Within DFT-PBEsol, TaAu2Pd [Pmmn] is found to have a theoretical band-gap energy of 0.0 eV.
Within DFT-HSE06, CoNi2Se4 [C2/m] (biaxially strained by -0.5% in the (010) plane) is found to have a theoretical band-gap energy of 0.0 eV.
CClN [Pmmn] (on the lattice of CBrN) was studied in r²SCANh, where its theoretical band-gap energy equals 7.2 eV.
Ba2BiTaO6 [C2/m] (+3% biaxial strain in the (010) plane, other dimensions held) was studied in CAM-B3LYP, where its theoretical band-gap energy equals 6.5 eV. Experimentally, Ba2BiTaO6 (R-3) has a band gap of 3.2 eV (film, 40 nm, optical absorption).